Calculated properties

Ti2Pt3Se10 (P-3m1, trigonal) by PBE+D3(BJ) => atomic volume 21 Å3/atom
thortveitite-type Y2Si2O7 by PBEsol => atomic volume 13 Å3/atom [observed: volume 12.92 Å³/atom (280 K, diffraction)]
Cu2InAlO4 (P-3m1), +2.4% uniaxial strain along [1-100] by MACE-MPA-0+D3(BJ) (machine-learned potential) => strain energy 2.778 meV per atom, uniaxial stress (tension positive) 3.092 GPa
ReWS2Se2 (P-6m2, hexagonal), uniaxial [1-100] strain of +1% by PBE+D3(BJ) => atomic volume 18 Å3/atom
beta-TaNO (P21/c), -1.2% uniaxial strain along [001] by r2SCAN => atomic volume 11 Å3/atom [observed: unstrained TaNO (P21/c): volume 10.66 Å³/atom (diffraction)]
ordered Mg0.875Zn0.125O (Cmmm, orthorhombic), uniaxial [100] strain of -2.25% by LDA => maximum distance from O to its first-shell neighbors 2.098 Å, average lateral strain 0.468 %
LaLuO3 (P3m1), +0.75% biaxial strain in the (0001) plane by PBE+D3(BJ) => strain energy 1.302 meV per atom, average of the two in-plane principal stresses (tension taken as positive) 1.908 GPa
Ga2AlPAs2 (Pm, monoclinic) by r2SCAN+rVV10 => reciprocal of the direction-averaged inverse hole effective mass 0.207 mₑ
InGa3Al2N6 (R3, rhombohedral), biaxial ε∥ = +3%, (0001) plane by PBEsol => lattice constant a 5.739 Å, lattice parameter c 15.33 Å, mass per unit volume 5.262 g/cm^3, ⟨dNN⟩ 1.955 Å, shortest Ga nearest-neighbour distance 1.965 Å, maximum distance from Ga to its first-shell neighbors 2.034 Å
ordered AlP0.2As0.8 (I-4, tetragonal) by HSE06@PBE => calculated Eg 2.1 eV
GeSiCSn (P3m1), at 12 GPa by PBEsol => atomic volume 16 Å3/atom
Mn11Fe12C6 (Fm-3m, cubic) by PBE => atomic volume 10 Å3/atom